We ran rVV10 on Hf2TaSSe5 [Cm] and found that its atomic volume is 24.2 Å3/atom.
We ran MS-PBEl on ordered Mg0.75Cd1.25Si [P-43m] and found that its atomic volume is 21.7 Å3/atom.
We ran WC on stannite Cu2GeHgS4 and found that its atomic volume is 19.8 Å3/atom. As measured, Cu2GeHgS4 (I-42m) has a volume of 19.84 Å³/atom (diffraction).
When Al3BaH3Ra2Si3 [R3] is calculated with DFT-HSE06, the atomic volume is 21.8 Å3/atom.
When CaS2 [Immm] is calculated with DFT-HSE06, the atomic volume is 23.5 Å3/atom.
We ran DFT-PBEsol on Br3ClCs2Hg [Immm] and found that its atomic volume is 37.3 Å3/atom.
We ran DFT-PBEsol on RbKAgAs [P21/m] and found that its atomic volume is 30.5 Å3/atom.
When Ba2O6ScTi [Fm-3m] is calculated with DFT-HSE06, the atomic volume is 13.5 Å3/atom.
We ran DFT-PBEsol on Ir3V [P63/mmc] and found that its atomic volume is 13.6 Å3/atom. In experiments on Ir3V (Pm-3m), the volume is 13.83 Å³/atom (diffraction).
When Sr3CaPd4P4 [Pmm2] is calculated with DFT-r2SCAN, the atomic volume is 21.5 Å3/atom.
We ran PET-OMat-S (machine-learned potential) on Fe4MnNiPd2 [P4/mmm] and found that its atomic volume is 12.5 Å3/atom.
When CoFeNiPt [R3m] is calculated with DFT-PBEsol, the atomic volume is 12.1 Å3/atom.
We ran DFT-PBEsol on As2CaO8Zr [C2/m] and found that its atomic volume is 14.2 Å3/atom.
When Ag2Au5Pd2 [C2/m] is calculated with DFT-r2SCAN, the atomic volume is 16.8 Å3/atom.
We ran DFT-PBEsol on Pd2Sn [Pnma] and found that its atomic volume is 16.4 Å3/atom.
We ran PET-MAD-S 1.6 (machine-learned potential) on Nb2Ti3 [I4/mmm] and found that its atomic volume is 17.5 Å3/atom.